At the r2SCAN meta-GGA level, intermetallic Ho2OsAl3 in P63/mmc shows a bulk modulus of 117 GPa.
At the SCAN level, AlOCl in Pmmn shows a formation energy per atom of -2.67 eV per atom. In experiments on it, the formation enthalpy is -794.8 kJ/mol (powder, 298 K, solution calorimetry).
At the r2SCAN+rVV10 level, the (001) surface of PbCrO4 in Pnma (no spin) shows a surface energy of 0.46 J m⁻².
At the r2SCAN+U level, the lanthanum titanium technetium oxide La4Ti2TcO12 in R-3 shows an E(lowest collinear) − E(spin spiral) of 1.6 meV per magnetic atom, a turn angle per unit length of the magnetic spiral of 215 ° per nm, a modulation period of the spiral spin structure of 17 angstrom and an angular deviation δθ from collinearity for the nearest twisted spin pair in the magnetic spiral of 60 deg.
According to r2SCAN+U, the strontium copper tantalum oxide Sr2CuTaO6 in I4/m has a theoretical Eg^dir of 1.31 eV.
According to r2SCAN meta-GGA, Ti2Si5 in P4/mbm has a crystallographic density Dx of 3.84 g/cm3, an energy relative to competing phases of 260 meV atom⁻¹, a cohesive energy (E_coh) of 4.88 eV per atom and a D(EF) of 0.61 per eV per atom.
According to r2SCAN meta-GGA, intermetallic Co5Pd3 in P4/mmm has an average volume per atom of 12.6 Å3/atom.
According to r2SCAN meta-GGA, the yttrium carbide Y2C in P-3m1 has a net magnetization of 0.00 μ_B/atom.
At the r2SCAN meta-GGA level, BaVAg6 in Pm shows a formation energy per atom of -0.06 eV per atom.
According to r2SCAN meta-GGA, the nickel bismuth arsenide Ni4BiAs3 in Cmcm has a bulk modulus of 129 GPa.
At the r2SCAN+rVV10 level, Ni2·H2O in Pma2 shows a formation energy per atom of -0.42 eV per atom.
According to BEEF-vdW against the same mixture relaxed again, the niobium nickel silicide Nb3NiSi2 in Pnma (compare: mixture) has a formation energy from competing phases (BEEF-vdW) of 2 meV atom⁻¹.
According to r2SCAN meta-GGA, the strontium copper rhodium nitride SrCu2RhN3 in Pm has a net magnetization of 0.00 μ_B/atom.
At the r2SCAN+rVV10 level, the bismuth platinum oxide BiPtO4 in R-3m shows a net magnetization of 0.00 μ_B/atom.
At the r2SCAN+rVV10 level, AuSbO in P21/m shows a formation energy per atom of -0.76 eV per atom.
According to r2SCAN meta-GGA, CaBi2TeSe3 in R3m has an average volume per atom of 30.7 Å3/atom.